First-principles data

beta-AgIO3
functional: HSE06
calculated electronic band gap: 3.8 eV
measured: AgIO3 (Pca21): band gap 3.4 eV (approximate value)

Os2Sr2O7 in Fd-3m
functional: r2SCAN
modulus of rigidity (G): 92 GPa
Young's modulus E: 234 GPa

SrTh2H6 in Immm, (101) surface
functional: r2SCAN
E_surf: 0.9 J/m²

NiCo2B2 in C2/m
functional: r2SCAN
modulus of rigidity (G): 127 GPa
Young's modulus E: 327 GPa

GeRuO3 in Pmn2_1
functional: r2SCAN
net spin moment: 0.0 μB/atom

CuGe2O5 in P2/m
functional: r2SCAN
calculated density: 6.23 g/cm^3
energy above the convex hull of competing phases: 26 meV atom⁻¹
cohesive energy (E_coh): 4.76 eV/atom

MgSb4Te4 in P-3m1
functional: r2SCAN+rVV10
formation energy: -0.3 eV/atom

MoMnC in P21/c, (10-1) surface
functional: PBEsol
work function Φ: 4.3 eV

TiPtS2 in P3m1
functional: r2SCAN
modulus of rigidity (G): 26 GPa
Young's modulus E: 73 GPa

OsNa2F7 in P-1
functional: r2SCAN
calculated density: 3.97 g/cm^3
energy above the convex hull of competing phases: 44 meV atom⁻¹
cohesive energy (E_coh): 4.07 eV/atom

Ti4CoIr in P4/mmm
functional: r2SCAN
volume: 15 Å^3/atom

YC3N5 in Cm
functional: r2SCAN+rVV10
volume: 11 Å^3/atom

GaInMn8 in I4/mmm
functional: r2SCAN
modulus of rigidity (G): 52 GPa
Young's modulus E: 128 GPa

KC12(PF6) in P-1, (012) surface
functional: r2SCAN+rVV10
remark: perhaps lowered by a distortion
E_surf: 1.8 J/m²

Sn3Cu2SiN4 in Pm
functional: r2SCAN+rVV10
calculated density: 4.92 g/cm^3
energy above the convex hull of competing phases: 168 meV atom⁻¹
cohesive energy (E_coh): 4.43 eV/atom
N(E_F): 0.19 per eV per atom

GaRhMn in P3m1
functional: r2SCAN
formation energy: -0.5 eV/atom

RuNaKO4 in Pnna
functional: r2SCAN
calculated density: 3.79 g/cm^3
energy above the convex hull of competing phases: 1 meV atom⁻¹
cohesive energy (E_coh): 4.28 eV/atom

InAgI2 in I4/mcm
functional: HSE06
calculated smallest valence-to-conduction band separation at the same k-point: 1.28 eV

InBi2Te in P-3m1
functional: r2SCAN+rVV10
calculated density: 7.52 g/cm^3
energy above the convex hull of competing phases: 37 meV atom⁻¹
cohesive energy (E_coh): 2.75 eV/atom
N(E_F): 0.11 per eV per atom

InMo3N5 in Amm2
functional: r2SCAN
remark: the magnetic order is undecided
largest site-resolved magnetic moment: 0.23 μB
saturation magnetic polarisation J_s: 0.02 T
magnitude of the spin polarization at the Fermi level: 13 %
energy of the lowest non-ferromagnetic order relative to the ferromagnetic state: -1 meV per magnetic atom

(10-11)-oriented ZnCr2 surface in P-3m1
functional: r2SCAN
E_surf: 1.6 J/m²

(001)-oriented FeScC surface in P4_2/mmc
functional: r2SCAN
E_surf: 2.1 J/m²

Co9Ta2Si in P-3m1
functional: r2SCAN
remark: the magnetic order is undecided
net spin moment: 0.6 μB/atom

ZnSrO in Cmcm
functional: r2SCAN
formation energy: -2.0 eV/atom

Co7Ge in Cmcm
functional: r2SCAN
largest site-resolved magnetic moment: 1.97 μB
energy of the lowest non-ferromagnetic order relative to the ferromagnetic state: 139 meV per magnetic atom

PtLaC2 in Amm2
functional: r2SCAN
volume: 16 Å^3/atom

B2TeS2 in P2/m
functional: r2SCAN+rVV10
volume: 18 Å^3/atom

TiSc2SrS6 in Cmcm
functional: r2SCAN
volume: 24 Å^3/atom

Pt2Te3 in P-3m1
functional: r2SCAN+rVV10
volume: 28 Å^3/atom
measured: Pt2Te3 (R-3m): volume 23.54 Å³/atom (diffraction)

IrNiO4 in P-42_1m
functional: r2SCAN+U
energy of the lowest non-altermagnetic order relative to the lowest altermagnetic order: -94.1 meV per magnetic atom

NiSb2Te5 in P-1
functional: r2SCAN+rVV10
formation energy: -0.1 eV/atom

V2Fe4SnGe in P4/mmm
functional: r2SCAN
net spin moment: 0.0 μB/atom